Simulation summary

HSE06 gives Fr2KScCl6 (Fm-3m) a calculated least direct gap of 5.70 eV, a calculated band gap with spin-orbit coupling of 5.67 eV and a calculated least direct gap with spin-orbit coupling of 5.69 eV.
r2SCAN predicts that YPt$_{5}$ (P6/mmm) (remark: metallic, and in good metals electrons carry most of the heat) has a bulk over shear modulus of 2.56, a longitudinal sound speed of 4.39 km/s, a transverse sound speed of 2.23 km/s, a mean sound speed of 2.50 km/s, a Debye temperature of 283 K and a minimum lattice thermal conductivity of 0.72 W/(m K).
r2SCAN gives Hf$_{3}$NiAl$_{2}$N (Fd$\bar{3}$m) a bulk modulus of 175 GPa.
r2SCAN gives Sc$_{3}$Ir$_{2}$Pd (P4/mmm) an interband ε2 (3 eV) of 7.6 and an interband ε2 (5 eV) of 16.
HSE06 gives MgMoO$_{4}$ (I4$_{1}$/amd) a calculated least direct gap of 5.18 eV and a calculated band gap with spin-orbit coupling of 5.18 eV. In the lab, MgMoO4 (C2/m) shows a band gap of 4.97 eV (single crystal, optical absorption edge) and an optical gap of 4.97 eV (the energy at which the edge's Urbach tails converge, from 100 to 500 K, by optical absorption, on a single crystal).
HSE06 predicts that TlGeON (Pca2$_{1}$) has a calculated least direct gap of 3.60 eV, a calculated band gap with spin-orbit coupling of 3.31 eV and a calculated least direct gap with spin-orbit coupling of 3.44 eV.
r2SCAN+rVV10 gives ordered W$_{0.75}$Mo$_{0.25}$SeS (P$\bar{6}$m2) a shear modulus of 39.9 GPa, a Young's modulus of 96.6 GPa, a Poisson ratio of 0.21, a density of 7.81 g/cm³, a hydrostatic bulk modulus of 40.0 GPa and a universal anisotropy index of 5.3.
r2SCAN predicts that Sr$_{2}$Au$_{3}$Al$_{4}$Si (P$\bar{4}$m2) has an interband ε2 (0.5 eV) of 66, an interband ε2 (0.75 eV) of 48, an interband ε2 (1 eV) of 34, an interband ε2 (1.25 eV) of 29, an interband ε2 (1.5 eV) of 19 and an interband ε2 (2 eV) of 14.
r2SCAN gives BaSnGe$_{3}$O$_{9}$ (P$\bar{6}$c2) an electron mass (in the ab plane) of 0.42 m_e and an electron mass (along c) of 0.37 m_e.
r2SCAN+U+rVV10 gives KPuVBr$_{6}$ (P$\bar{3}$1c) a magnetisation of 0.31 T.
r2SCAN + SOC predicts that Y$_{3}$Co$_{8}$Ni (R$\bar{3}$m) has an orbital moments (spins along c, Ni) of 0.041 μB and an orbital moments (spins along a, Ni) of 0.034 μB.
r2SCAN+rVV10 predicts that TiSe (P21/m) has a reflectance (450 nm) of 29 %, a reflectance (550 nm) of 44 %, a reflectance (633 nm) of 49 % and a reflectance (650 nm) of 48 %.
r2SCAN+rVV10 gives C$_{9}$H$_{8}$BrIOSe (P2$_{1}$) an electrons per atom (filled shells, C 2p) of 2.7, a band centre from the valence band top (filled shells, C 2p) of -5.45 eV, an electrons per atom (filled shells, H 1s) of 0.6, a band centre from the valence band top (filled shells, H 1s) of -6.57 eV, an electrons per atom (filled shells, O 2p) of 4.6 and a band centre from the valence band top (filled shells, O 2p) of -5.21 eV.
r2SCAN+U predicts that VP$_{2}$O$_{7}$ (P2$_{1}$) has an elastic constant (C46) of -22.0 GPa.
r2SCAN predicts that Mg$_{2}$Pd$_{8}$Se (Immm) has a plasma frequency of 3.50 eV, a rms Fermi velocity of 4.59 ×10⁵ m/s, a resistivity times mean free path of 19.5 ×10⁻¹⁶ Ω m², a lowest plasma frequency of 3.37 eV, a highest plasma frequency of 3.63 eV and a resistivity times mean free path along best axis of 18.5 ×10⁻¹⁶ Ω m².
r2SCAN gives Fe$_{14}$GaGe (Cmmm) a field gradient Vzz (Ga) of 4.41 ×10²¹ V/m², a field gradient's asymmetry (Ga) of 0.24, a quadrupole coupling size (Ga) of 18.2 MHz, a highest NQR line (Ga) of 9.21 MHz, a field gradient Vzz (Ge) of 2.88 ×10²¹ V/m² and a field gradient's asymmetry (Ge) of 0.59.